TaTiSi₂ (Cmmm), -1% isotropic strain within the (001) plane; PBEsol; longest distance from Ti to its first shell of neighbours 2.888 Å; strain normal to the (001) plane 1.010 %
Cu2CdTiTe4 (I-42m), +0.5% uniaxial strain along [110]; PBE; volume 29.7 Å³ per atom
ordered Ge₀.₅Si₀.₅SSe (C2), ordering with C2 symmetry, 50% of pairs unlike; optB88-vdW (remark: doubtful); hole mass (harmonic mean over directions) 0.563 m_e
NiCu (I4₁/amd); WC; calculated band gap 0.00 eV
Sb (Pm3̄m), at 1 GPa; PBEsol (remark: doubtful); density of states within about 0.2 eV of the Fermi level 0.482 states/eV per atom
ZnS (P3m1), uniaxial [11̄00] strain of +0.8%; r2SCAN; volume 19.6 Å³ per atom [lab value: unstrained ZnS (10-layer polytype, P63mc): volume 19.76 Å³/atom (diffraction)]
ordered GeSe₀.₇₅S₀.₂₅ (P1̄); r2SCAN; hole mass (harmonic mean over directions) 0.387 m_e
La₂NiZnO₆ (R3̄), uniaxial [0001] strain of +3%; HSE06; calculated band gap 2.30 eV
h-BN (P6₃/mmc), +3% isotropic strain within the (0001) plane; rev-vdW-DF2; lattice constant a 2.585 Å; lattice constant c 6.578 Å; density 2.165 g/cm³; mean distance to the nearest neighbour 1.493 Å; shortest distance from B to its first shell of neighbours 1.493 Å; longest distance from B to its first shell of neighbours 1.493 Å [lab value: unstrained BN (hexagonal (h-BN), P63/mmc): a = 2.504, c = 6.661 Å; unstrained BN (hexagonal, P63/mmc): density 2.3 g/cm³]
hcp La, hexagonal close-packed starting structure; LDA; volume 35.3 Å³ per atom [lab value: La (Fm-3m): volume 37.03 Å³/atom (diffraction)]
HgBa₂CuO₄ (P4/mmm); PBEsol; volume 18.0 Å³ per atom
CdSnS₃ (R32), applied [0001]–[112̄0] shear of +3%; PBEsol (remark: doubtful: the k-mesh, or the interpolation on it, may be too coarse); density of states within about 0.2 eV of the Fermi level 0.016 states/eV per atom
Cd3Mg3S5Te (P3m1); PET-OMat-S (machine-learned potential); shear modulus (Hill average) 16.57 GPa; Young's modulus (Hill average) 44.65 GPa; elastic constant C11 70.89 GPa; elastic constant C12 39.70 GPa; elastic constant C13 34.12 GPa; elastic constant C33 81.67 GPa
ordered In₀.₅Al₀.₅N (P3m1), uniaxial [0001] strain of +1.5%; PBE+D3(BJ); volume 13.1 Å³ per atom
NbSi₅C₆ (P3m1), -1.6% isotropic strain within the (0001) plane; PET-OMat-S (machine-learned potential); volume 10.8 Å³ per atom
HfN (P6₃/mmc); SevenNet-0 (machine-learned potential); bulk modulus 248 GPa [lab value: HfN (rock salt, Fm-3m): bulk modulus 306 GPa (from single-crystal elastic constants)]
BaPbHf₂O₆ (P4/mmm), -4.5% isotropic strain within the (001) plane; PBEsol; lowest optical phonon at the zone centre (negative if imaginary) -165.3 cm⁻¹
ordered Ba₀.₅Ca₀.₅SnO₃ (P4/mmm); PET-OMat-S (machine-learned potential); lowest optical phonon at the zone centre (negative if imaginary) -139.6 cm⁻¹
B₆P (R3̄m), at 1.5 GPa; r2SCAN; volume 8.7 Å³ per atom
ScAl₅N₆ (C2/m), uniaxial [010] strain of +2%; PBEsol; hole mass (harmonic mean over directions) 0.560 m_e; energy relative to the unstrained cell 4.962 meV/atom; uniaxial stress, positive in tension 8.915 GPa
BaPtSi₃ (I4mm), uniaxial [001] strain of -1.5%; r2SCAN (remark: without LO-TO splitting); top optical phonon 355 cm⁻¹
ZnSe (P3m1); Stillinger-Weber (force field); volume 22.8 Å³ per atom [lab value: ZnSe (F-43m): volume 22.55 Å³/atom (diffraction)]
anatase TiO₂, at 9 GPa; PBE; calculated band gap 2.05 eV [lab value: TiO2 (anatase, I41/amd) at ambient pressure: band gap 3.2 eV (bulk value)]
MnPt₂Pd₉ (P3̄m1); PBEsol (remark: doubtful); net moment 0.46 μB per atom
NbMoCN (R3m), -2% biaxial strain in the (0001) plane; r2SCAN; density of states within about 0.2 eV of the Fermi level 0.339 states/eV per atom; mean Fermi velocity 5.778 10⁵ m/s
ZrSnO₄ (C2); PBEsol; calculated band gap 2.66 eV
YLuO₃ (R3c), uniaxial [112̄0] strain of -0.75%; PBEsol; volume 13.8 Å³ per atom
Tb₂Co₃Si (P6₃/mmc); PBE; energy of formation -0.42 eV per atom
TaCr₃O₈ (Pc); PBE+U; net moment 0.58 μB per atom
Ru4Ir3 (P3m1), -1.5% uniaxial strain along [11-20]; PBEsol; volume 13.5 Å³ per atom
BaSrNCl (R3m); PBEsol; lowest optical phonon at the zone centre (negative if imaginary) 81.93 cm⁻¹
TaMo₂CrN₄ (P3m1), at 9 GPa; MACE-MPA-0 (machine-learned potential); volume 9.7 Å³ per atom